Simulation summary

At the r2SCAN level, the (001) surface of Hf2TiC3 (space group Immm) (14.3 Å film) (remark: doubtful: it includes the strain energy of another functional's geometry) shows a surface energy γ of 3.82 J m-2.

According to Stillinger-Weber (force field), a zinc blende HgSe(110) slab (20.0-Å-thick slab) has a surface energy γ of 0.53 J m-2.

At the PW91 level, an InAlGa2S6(010) slab (space group Cm, #8) (5.5-Å-thick slab) shows an ionization potential of 5.78 eV.

At the PBEsol level, a BaSeS(010) slab (space group Cc, #9) (9.9-Å-thick slab) (remark: doubtful: it includes the strain energy of another functional's geometry) shows a surface energy γ of 0.55 J m-2.

According to optB88-vdW, a neutral Zn vacancy (site 1 of 4) in CdZn2S3 (space group P3m1) (36-atom cell) has a calculated largest energy gap near the Fermi level of 1.484 eV and a calculated E_LUMO − E_HOMO of 0.000 eV.

At the SevenNet-0 (machine-learned potential) level, TiSiO4 (space group Pmn21, #31) shows an arithmetic mean of the Voigt and Reuss shear moduli of 131.2 GPa, an E_Hill of 333.7 GPa and a Γ-point frequency of the computational cell's topmost phonon branch of 870.5 cm-1.

At the SevenNet-0 (machine-learned potential) level, BaCaMg2Zn2 (space group Amm2, #38) shows a mean atomic volume of 27.1 Å³ per atom.

According to r2SCAN, neutral Li on the Mg site (Li_Mg) in LiMgH3 (space group R3c, #161) (vs. pure elements, 70 atoms/cell) (remark: doubtful: it includes the strain energy of another functional's geometry) has a formation energy E_f of 2.65 eV.

According to rigid-ion Morse (force field), GeSiO4 (space group Cmmm) has a mean atomic volume of 8.9 Å³ per atom.

According to PBEsol, a B2 CoFe(110) slab (11.9-Å-thick slab) has a density of states within about 0.2 eV of the Fermi energy of 0.628 states/eV per atom, a spin polarisation near the Fermi level of -49.97 % and a highest spin magnetic moment among all atomic sites of 2.852 Bohr magnetons.

According to PBEsol, Ge2SnSiO8 (space group P1, #1) has a calculated largest energy gap near the Fermi level of 3.348 eV and a calculated E_LUMO − E_HOMO of 3.348 eV.

At the PBEsol level, SrPd2AsP (space group I4mm, #107) shows a density of states within about 0.4 eV of the Fermi energy of 0.422 states/eV per atom.

At the PBEsol+D3(BJ) level, LiBiBa6N2 (space group P-6m2, #187) (remark: doubtful: it includes the strain energy of another functional's geometry) shows a formation energy per atom of -0.59 eV atom⁻¹.

At the PBE+D3(BJ) level, the (11-20) surface of CuPt-ordered GaAlAs2 (space group R3m) (14.0 Å film) shows a conduction band minimum below the vacuum level of 4.33 eV.

At the PW91 level, Li2AsPSe4 (space group P1) shows a formation energy per atom of -0.56 eV atom⁻¹.

According to PBE, a neutral Sn vacancy (V_Sn) in Mg6HgSn (space group P4/mmm, #123) (supercell of 32 atoms) has an average outward movement of the atoms coordinating the defect site of -0.022 angstrom and a largest displacement of a host atom of 0.043 angstrom.

At the PBE level, a Fe3CoB2(110) slab (space group Fmm2, #42) (5.4-Å-thick slab) shows a density of states within about 0.2 eV of the Fermi energy of 0.795 states/eV per atom, a spin polarisation near the Fermi level of -43.36 % and a highest spin magnetic moment among all atomic sites of 2.595 Bohr magnetons.

At the PBEsol level, AlIn2As3 (space group Cmc21) shows a calculated band gap of 0.38 eV.

At the LDA level, the (10-10) surface of TiSiC2 (space group P63mc) (13.8 Å film) shows an ionization potential of 3.56 eV.

According to LDA (VWN), a bcc W(111) slab (3.6-Å-thick slab) has a density of states within about 0.2 eV of the Fermi energy of 1.793 states/eV per atom.

At the PBE level, Mn3Zn2Al (space group P4/mmm, #123) shows a formation energy per atom of -0.06 eV atom⁻¹.

At the PBE level, a WGeSi(110) slab (space group I4mm, #107) (13.9-Å-thick slab) shows a density of states within about 0.2 eV of the Fermi energy of 0.571 states/eV per atom.

At the PBEsol level, a neutral N vacancy (V_N) (site 2 of 2) in δ-MoN (space group P63mc, #186) (in the molybdenum-rich limit, using a cell of 32 atoms) shows a formation energy E_f of 0.79 eV.

According to PBEsol, β-KBiS2 has a calculated E_g^dir of 1.667 eV. Experimentally, KBiS2 (alloy, Fm-3m) has a band gap of 1.23 eV (diffuse reflectance).

According to PBEsol, neutral Al on the Ti site (Al_Ti) in TiTaAl6 (space group Cmmm, #65) (supercell of 32 atoms) has an average outward movement of the atoms coordinating the defect site of 0.037 angstrom and a largest displacement of a host atom of 0.045 angstrom.

At the PBE level, a Ga3Al2P2As3(11-20) slab (space group R3m, #160) (8.0-Å-thick slab) shows a conduction band minimum below the vacuum level of 4.09 eV.

At the PBE level, AlBN2 (space group Pmn21, #31) shows a calculated band gap of 4.15 eV.

At the LDA level, Bi substituting for Zn (Bi_Zn) in InGaZnO4 (space group R3m, #160) (1/4 substitution) (remark: doubtful: it includes the strain energy of another functional's geometry) shows an energy of substitution of 3.16 eV.

At the PBE+D3(BJ) level, a neutral Na vacancy (V_Na) in Na2Te (space group Fm-3m, #225) (supercell of 24 atoms) shows a net spin magnetization integrated over the cell of 0.973 Bohr magnetons and a highest spin magnetic moment among all atomic sites of 0.084 Bohr magnetons.

According to PBEsol, a Ni2Cu3Al5(010) slab (space group Cm, #8) (6.0-Å-thick slab) has a work function φ of 4.76 eV.

At the HSE06@PBE level, a GaAl2Sb2As(100) slab (space group Imm2, #44) (8.6-Å-thick slab) shows an ionization potential of 5.27 eV.

At the PBEsol level, a HfMoSi(010) slab (space group Pnma, #62) (3.5-Å-thick slab) shows a surface energy γ of 2.65 J m-2.